formula  space group  case  functional  cell volume per atom [Å^3/atom]  experiment
La-Y-Ni compound LaYNi4  P4/nmm, tetragonal  -  r²SCAN  17.5  -
Cd2Zr3Se8  R-3m  -  r2SCAN+rVV10  26.5  -
Ga3Al2Ge3Te4  Pmn21  -  r2SCAN+rVV10  27.7  -
Ba11Te9F4  R-3m  -  r2SCAN+rVV10  37.3  -
tantalum niobium carbide (Ta2NbC3)  P6_3/mmc, hexagonal  -  r²SCAN  11.3  -
KTl2InCl4  I4/mmm  -  r2SCAN+rVV10  26.9  -
copper indium aluminum oxide (Cu2InAlO4)  C2/c, monoclinic  -  r²SCAN  11.7  -
Ca2IrGaC6  Pmmm  -  r²SCAN  13.8  -
Pd-Bi compound PdBi2  P-3m1, trigonal  -  r²SCAN  27.6  PdBi2 (I4/mmm): volume 24.46 Å³/atom (diffraction)
Li-Pt compound Li5Pt2  Cmmm, orthorhombic  -  GGA-PBE  14.3  -
CsFe(CN)3  Fm-3m, cubic  -  r2SCAN+rVV10  17.0  -
cesium iodide (Cs3I2)  R-3m, rhombohedral  -  vdW-DF3-opt2  66.8  -
zirconium thallium phosphide (Zr3Tl2P2)  P-3m1, trigonal  -  r2SCAN+rVV10  21.9  -
AgOF  P21/c  -  r2SCAN+D4  13.2  -
Th-Ir-Sn compound ThIrSn  P-62m, hexagonal  -  r²SCAN  22.7  -
rubidium actinium molybdenum oxide (RbAcMo2O8)  I-4, tetragonal  -  r²SCAN  16.1  -
Cu5Ga3S7  Cm  no spin  r²SCAN  17.8  -
TiTeSe  P3m1, trigonal  -  r2SCAN+D4  25.6  -
Cr3O2Cl2  C2/m, monoclinic  -  r2SCAN+U+rVV10  15.7  -
LiMgCl3  P3m1  -  r2SCAN+rVV10  21.4  -
Ca3H2S2  R-3m, rhombohedral  -  r²SCAN  19.0  -
α-anhydrous magnesium chloride  -  -  r2SCAN+rVV10  22.0  volume 21.88 Å³/atom (diffraction)
cesium tantalum niobium selenide (CsTaNbSe4)  Pmm2, orthorhombic  -  r²SCAN  28.0  -
sodium terbium thorium chloride (Na2Tb2ThCl12)  P1, triclinic  -  r2SCAN+rVV10  23.3  -
Ni-Cu compound Ni5Cu2  Immm, orthorhombic  -  r²SCAN  10.8  -
rubidium sodium barium hydride (RbNa2BaH5)  Amm2, orthorhombic  -  r²SCAN  18.0  -
LaCoCu4  Cmmm  -  r²SCAN  15.3  -
Cs2NbVO6  P21  -  r²SCAN  19.4  -
PbF4 (lead(IV) fluoride)  I4/mmm, tetragonal  -  r²SCAN  14.7  volume 14.48 Å³/atom (diffraction)
BiCuTeSe  P6_3mc, hexagonal  -  r2SCAN+rVV10  26.3  -
lead indium fluoride (PbInF7)  P2_1/c, monoclinic  -  r2SCAN+rVV10  13.4  -
hafnium niobium molybdenum carbide (Hf2NbMo2C4)  C2/m, monoclinic  -  GGA-PBEsol  12.2  -